Calculated properties

Formula  Space group  System  Functional  Remark  Result  measured
TaWMoRh  F-43m  -  GGA-PBEsol  -  DOS near EF (about ±0.2 eV) 1.212 states/eV per atom; average vF 3.155 10⁵ m/s; Hill shear modulus 82.77 GPa; aggregate Young's modulus Y (VRH) 225.6 GPa; elastic stiffness coefficient c11 341.1 GPa; elastic stiffness coefficient c12 241.1 GPa  -
LiF  Fm-3m  -  GGA-PBE  without LO-TO splitting  highest optical phonon frequency at Γ 271 cm^-1  highest zone-centre phonon 305.2 cm⁻¹
V3Co  Pm-3n  constrained to the V3Rh lattice  GGA-PBEsol  without LO-TO splitting  highest optical phonon frequency at Γ 339 cm^-1  -
Nb  Im-3m  biaxially strained by +0.75% in the (001) plane  GGA-PBE  -  basal-plane resistivity scaling figure of merit (ρ0λ) 3.878 10⁻¹⁶ Ω m²; ρλ figure of merit for c-axis transport 3.802 10⁻¹⁶ Ω m²  -
3C-SiC  -  -1% [001] uniaxial strain  GGA-PBEsol  -  harmonic mean of the directional hole effective masses 0.489 m₀; strain energy per atom 1.161 meV/atom; σ (uniaxial, tension positive) -3.104 GPa  unstrained SiC (3C, F-43m): hole mass 0.45 m_e
NaCl-type CsF  -  at 3 GPa  GGA-PBEsol  -  elastic stiffness coefficient c44 5.83 GPa; VRH Poisson's ratio 0.363; vL (polycrystal) 3.312 km/s; transverse sound velocity vt of the polycrystalline aggregate 1.537 km/s; elastic Debye temperature θD 178.3 K  CsF (Fm-3m) at ambient pressure: Poisson's ratio 0.318 (Voigt-Reuss-Hill average of Haussühl's measured elastic constants), Debye temperature 245 K; CsF (NaCl structure, Fm-3m) at ambient pressure: C44 7.03 GPa (single crystal, 298 K, adiabatic, ultrasonic)
TiTaN  P3m1  -  GGA-PBE  -  heat of formation -1.3 eV atom⁻¹  -
cubic BAs  F-43m  +0.8% uniaxial strain along [001]  r²SCAN  -  volume per atom 14 Å3/atom  unstrained BAs (F-43m): volume 13.63 Å³/atom (diffraction)
LiIrAl2  Fm-3m  constrained to the LiIrGa2 lattice  LDA  -  DOS near EF (about ±0.2 eV) 0.385 states/eV per atom; average vF 7.848 10⁵ m/s  -
Mo2AsSb  P-6m2  -  GGA-PBEsol  -  D_calc 9.257 g/cm3; mean nearest-neighbor separation 2.582 Å; lattice parameter along the a axis 3.392 Å; unit-cell edge length c 6.995 Å; average distance from the Sb site to its 6 nearest neighbors 2.719 Å  -
rock-salt SrO  Fm-3m  -3% biaxial strain in the (001) plane, other dimensions held  revPBE  -  computed band-gap energy 3.3 eV  unstrained SrO (Fm-3m): band gap 5.8 eV
fcc Ir  -  +3.6% [001] uniaxial strain  GGA-PBEsol  -  300 K lattice-scattering resistivity in the basal plane 5.134 uOhm cm; phonon-limited resistivity along the c axis at room temperature 4.811 uOhm cm; electron-phonon coupling constant λ 0.443; electron mean free path at room temperature 7.956 nm  unstrained Ir (Fm-3m): resistivity 5.3 μΩ cm (298 K, near room temperature), electron–phonon coupling constant 0.34 (by McMillan's formula, inverted McMillan formula from Tc and the Debye temperature); unstrained Ir (ccp, Fm-3m): resistivity 4.71 μΩ cm (273 K)
NiCuIn  I4mm  -  MACE-MPA-0 (machine-learned potential)  without LO-TO splitting  highest optical phonon frequency at Γ 192 cm^-1  -
TiCoIr2  P4mm  -  PW91  doubtful: it includes the strain energy of another functional's geometry  heat of formation -0.2 eV atom⁻¹  -
ε-TaN  P-62m  -  GGA-PBE  -  DOS near EF (about ±0.2 eV) 0.092 states/eV per atom  -
zinc-blende AlP  F-43m  -  GGA-PBEsol  -  D_calc 2.350 g/cm3; mean nearest-neighbor separation 2.369 Å; lattice parameter along the a axis 5.471 Å; average distance from the Al site to its 4 nearest neighbors 2.369 Å  density 2.36 g/cm³ (sphalerite, X-ray density), a = 5.467 Å (300 K)